First-principles data

Compound & Space group & Case & Theory & Remark & Result & experiment \\
\hline
monoclinic K$_6$Ag$_2$IBr$_3$ & C2 & - & DFT-r2SCAN & - & formation energy from the elements -1.25 eV/atom & - \\
rhombohedral Bi$_2$Sc$_2$STe$_5$ & R3m & - & rVV10 & - & average electron effective mass 0.51 m0 & - \\
Sr2AgCu & R3m & - & rSCAN & doubtful: it includes the strain energy of another functional's geometry & formation energy from the elements -0.14 eV/atom & - \\
triclinic GaB$_4$As$_3$PSb & P1 & [100] axis strained uniaxially by -0.8% & DFT-r2SCAN & - & atomic volume 15.6 Å3/atom & - \\
orthorhombic intermetallic BaLaPd$_6$Au$_4$ & Immm & - & WC & - & density of states N(E) averaged over approximately E$_F$ ± 0.4 eV 0.456 states/eV per atom & - \\
RbPtO6I & P312 & - & DFT-PBEsol & - & wavenumber of the lowest-lying optical phonon at the Brillouin zone centre (negative if imaginary) 67.13 cm⁻¹; relative permittivity ε$_r$ (electronic contribution, averaged over directions) 4.166; n$_∞$ (orientational average) 2.041; birefringence (n$_e$ − n$_o$) -0.628 & - \\
MgCdZn2O4 & I-42m & - & DFT-PBEsol & - & Debye temperature (elastic) 355.1 K & - \\
Sc6Ag4AlIn & I4/mmm & - & DFT (LDA) & - & density of states N(E) averaged over approximately E$_F$ ± 0.4 eV 0.928 states/eV per atom & - \\
MoFe3Si2 & P4/mmm & +1.6% uniaxial strain along [001], other dimensions held & SCAN & - & density of states N(E) averaged over approximately E$_F$ ± 0.2 eV 0.428 states/eV per atom & - \\
trigonal SrMg$_2$AsSb & P3m1 & - & DFT-HSE06 & - & calculated energy gap 1.53 eV & - \\
TiCo2ZnGe2 & P-3m1 & - & MACE-MPA-0 (machine-learned potential) & - & formation energy from the elements -0.28 eV/atom & - \\
orthorhombic tantalum vanadium iridium oxide (TaVIr$_2$O$_8$) & Immm & - & PBEsol+SOC & - & magnetic moment per atom 0.08 μ_B/atom & - \\
vacancy-ordered double perovskite cesium hexachlorotitanate & - & - & DFT-HSE06 & - & calculated energy gap 3.61 eV & Cs2TiCl6 (Fm-3m): optical gap 2.54 eV (film, optical absorption onset) \\
CaNi2InZn2 & P-3m1 & - & DFT-PBEsol & without LO-TO splitting & ω$_{max}$(Γ) 213 cm⁻¹ & - \\
tetragonal MgAlGaSnAs$_4$ & I$\bar{4}$ & under an applied pressure of 3 GPa & PBEsol+D3(BJ) & - & atomic volume 23.4 Å3/atom & - \\
orthorhombic AuAlSSe & I2$_1$2$_1$2$_1$ & - & DFT-PBEsol & - & calculated minimum direct band gap 0.618 eV & - \\
RbVOCl4 & C2 & - & WC & doubtful: it includes the strain energy of another functional's geometry & formation energy from the elements -1.63 eV/atom & - \\
orthorhombic intermetallic NbV$_3$Ni$_8$ & Immm & +1% isotropic strain within the (001) plane & DFT-r2SCAN & without LO-TO splitting & ω$_{max}$(Γ) 285 cm⁻¹ & - \\
LuInV2O8 & I-4m2 & - & DFT-HSE06 & doubtful: the cell and its end members may not have kept one structure & excess enthalpy over a mechanical mixture of I41/amd LuVO$_4$ and I41/amd InVO$_4$ 8.811 meV atom⁻¹ & - \\
WZ indium(III) arsenide & - & [0001] axis strained uniaxially by -1.6% & LAK & - & strain-induced change in total energy 2.940 meV atom⁻¹; applied uniaxial stress (σ > 0 for tension) -1.754 GPa & - \\
CuF3 & C2/m & -2.4% biaxial strain in the (001) plane & revM06 & - & maximum local spin moment 1.254 μB & - \\
1T-vanadium ditelluride & P$\bar{3}$m1 & -4.5% isotropic strain within the (0001) plane & DFT (LDA) & - & wavenumber of the lowest-lying optical phonon at the Brillouin zone centre (negative if imaginary) 108.0 cm⁻¹ & - \\
rhombohedral actinium potassium selenide (AcKSe$_2$) & R$\bar{3}$m & -2% isotropic strain within the (0001) plane & r2SCAN+D3(BJ) & - & strain-induced change in total energy 6.401 meV atom⁻¹; direction-averaged in-plane stress σ$_{ip}$ (positive for tension) -1.538 GPa & - \\
orthorhombic Hf$_2$TiCoV$_4$Ge$_4$ & Amm2 & under an applied pressure of 5 GPa & DFT-r2SCAN & - & atomic volume 15.0 Å3/atom & - \\
tetragonal Au$_2$ZnSiS$_4$ & I$\bar{4}$ & - & LC-ωPBE & - & calculated energy gap 6.83 eV & - \\
Hf2Cu2Si2AsP & P4mm & - & DFT-HSE06 & - & calculated energy gap 0.00 eV & - \\
tetragonal barium nickel phosphide (BaNi$_2$P$_2$) & I4/mmm & under an applied pressure of 4.5 GPa & AM05 & - & atomic volume 16.8 Å3/atom & - \\
MgNiP & P63/mmc & - & SevenNet-l3i5 (machine-learned potential) & - & atomic volume 15.0 Å3/atom & - \\
orthorhombic cadmium zinc sulfide (CdZn$_3$S$_4$) & Amm2 & -1.6% isotropic strain within the (001) plane & PET-MAD-S 1.6 (machine-learned potential) & - & strain-induced change in total energy 2.615 meV atom⁻¹; direction-averaged in-plane stress σ$_{ip}$ (positive for tension) -1.264 GPa & - \\
monoclinic Ca$_2$Ge$_3$O$_8$ & C2/m & - & DFT-r2SCAN & - & lattice parameter a 11.14 Å; lattice parameter b 5.880 Å; c lattice constant 4.920 Å; density 4.676 g cm⁻³; mean nearest-neighbour (NN) spacing 1.938 Å; angle β between the conventional lattice vectors a and c 110.2 deg & - \\
trigonal manganese cadmium zinc oxide (MnCdZnO$_3$) & P$\bar{3}$m1 & fixed MgCdZnO$_3$ cell & DFT (LDA) & - & magnetic moment per atom 0.82 μ_B/atom & - \\
tetragonal intermetallic Au$_4$Al$_3$ & I4/mmm & - & EAM (force field) & doubtful: it relaxed to a cell whose proportions differ from the given one's by over 8%; without LO-TO splitting & ω$_{max}$(Γ) 217 cm⁻¹ & - \\